Calculated properties

When Mg6Zn3CdO10 (space group Pm) is calculated with PBE, the mean nearest-neighbour (NN) distance of zinc for a coordination number of 6 is 2.187 Å and the mean nearest-neighbour (NN) distance of cadmium for a coordination number of 6 is 2.297 Å.

When a (001) slab of ordered NiGe0.5Si0.5 (space group P21/m) (11.5-Å-thick slab) is calculated with LDA, the density of states at the Fermi energy is 0.424 states/eV per atom.

We ran optB86b-vdW on a (100)-cut slab of MnAlGe (thickness of about 8 Å, with substitution of the outermost Mn by Fe) and found that its density of electronic states g(E) within roughly 0.2 eV on either side of the Fermi level is 0.629 states/eV per atom, its DOS spin polarization near EF is -12.79 % and its highest spin magnetic moment among all atomic sites is 2.182 Bohr magnetons.

We ran HSE03 on Y2ScInF12 (space group I-42m) (remark: doubtful: it includes the strain energy of another functional's geometry) and found that its formation energy referenced to the C2 phases of YScF6 and YInF6 is -1.691 meV atom⁻¹.

We ran PBEsol on a (010) slab of CuIn2 (space group C2/m) (8.6-Å-thick slab) (remark: doubtful) and found that its density of electronic states g(E) within roughly 0.2 eV on either side of the Fermi level is 0.517 states/eV per atom.

We ran WC on O incorporated on the N sublattice (site 3 of 6) in Hf2TiNb3N6 (space group P3m1) (16.7% O doping) and found that its density of electronic states g(E) within roughly 0.4 eV on either side of the Fermi level is 0.377 states/eV per atom.

When the (001) surface of FeSi-type RuSi (space group P213) (11.8 Å film) is calculated with r2SCAN+D3(BJ)-ATM, the work function is 4.63 eV.

We ran HSEsol on the (11-20) surface of PbSnSeTe (space group R3m) (6.6 Å film) and found that its calculated lowest direct bandgap is 0.901 eV.

We ran PBE on the (10-10) surface of wurtzite AlN (space group P63mc) (5.4 Å film) and found that its EA is 3.12 eV. When AlN (wurtzite, P63mc) is measured, the electron affinity is 1.9 eV (298 K).

We ran LDA on the neutral Se vacancy in MoSSe (space group P-3m1) (supercell of 24 atoms) and found that its total spin magnetic moment of the cell is 0.000 Bohr magnetons and its highest spin magnetic moment among all atomic sites is 0.000 Bohr magnetons.

When Sn incorporated on the vanadium sublattice in perovskite RbVF3 (sublattice concentration 1/8) is calculated with rev-vdW-DF2+U, the total spin magnetic moment of the cell is 3 Bohr magnetons and the highest spin magnetic moment among all atomic sites is 2.735 Bohr magnetons.

When a (010)-cut slab of PtAuSn8 (~12 Å thick, indexed on the ordered crystal's axes, outermost Sn replaced by Pb) is calculated with HSE06, the work function is 3.60 eV.

When L10 CoPt is calculated with PBEsol, the unit cell dimension a is 2.657 Å, the c-axis length is 3.678 Å, the theoretical density is 16.25 g/cm^3, the mean nearest-neighbour distance is 2.629 Å and the closest atom–atom distance is 2.629 Å. Experiment gives it a = 2.691, c = 3.684 Å (diffraction). Experiment gives CoPt (phase not stated) a density of 15.74 g/cm³ (annealed, partially ordered).

When CsCl-type AgCd is calculated with PBEsol, the density of electronic states g(E) within roughly 0.4 eV on either side of the Fermi level is 0.251 states/eV per atom.

We ran EAM (force field) on CoPtCu5 (space group Cm) and found that its softest optical mode frequency at q = 0 (negative if unstable) is 73.37 1/cm.

We ran PBE+D3 on a nanosheet of BiTeCl (space group P63mc) (number of layers: 2) and found that its calculated lowest direct bandgap is 1.111 eV. When bulk BiTeCl (polar hexagonal layered, P63mc) is measured, the band gap is 0.7 eV (optical spectroscopy).